DFT results

## ZrAsSe in Immm
HSE results
volume: 20.3 Å³/atom

## Li2InAlSe4 in I-4
GGA-PBEsol results
lowest optical phonon at the zone centre (negative if imaginary): 63.88 cm⁻¹
mean electronic relative permittivity: 5.607
mean lattice thermal conductivity at 300 K: 5.527 W/(m K)
lattice thermal conductivity across the c axis at 300 K: 4.901 W/(m K)
lattice thermal conductivity along the c axis at 300 K: 6.780 W/(m K)
mean lattice thermal conductivity at 300 K with a single isotope of each element: 5.652 W/(m K)

## TaRuZnNi in Pmmm
GGA-PBEsol results
energy of formation: -0.22 eV/atom

## ScCo3B2 in P6/mmm, +3% uniaxial strain along [11-20]
HSE results
remark: without LO-TO splitting
top optical phonon: 658 cm-1

## KO4Cl in I-42m
HSE results
energy of formation: -0.69 eV/atom
lab value: KO4Cl (Pnma): formation enthalpy -432.8 kJ/mol (298.15 K, evaluated thermochemical table)

## LuTiNO2 in I2_12_12_1
r²SCAN results
calculated band gap: 1.69 eV

## Cs2PbSb2 in Ibam
LDA results
remark: doubtful: it includes the strain energy of another functional's geometry
energy of formation: -0.29 eV/atom

## In2S2Se in I4_1md
GGA-PBEsol results
energy of formation: -0.51 eV/atom

## anti-ThCr2Si2-type La2BiO2, +0.8% biaxial strain in the (001) plane
HSE results
volume: 23.8 Å³/atom

## V2Pd5Rh in I4/mmm
SevenNet-l3i5 (machine-learned potential) results
lowest optical phonon at the zone centre (negative if imaginary): -65.49 cm⁻¹

## TiNbPtAl3 in Amm2
HSE results
lowest optical phonon at the zone centre (negative if imaginary): 118.6 cm⁻¹

## La2Ti4Pd3Rh in Amm2
TPSS results
calculated band gap: 0.00 eV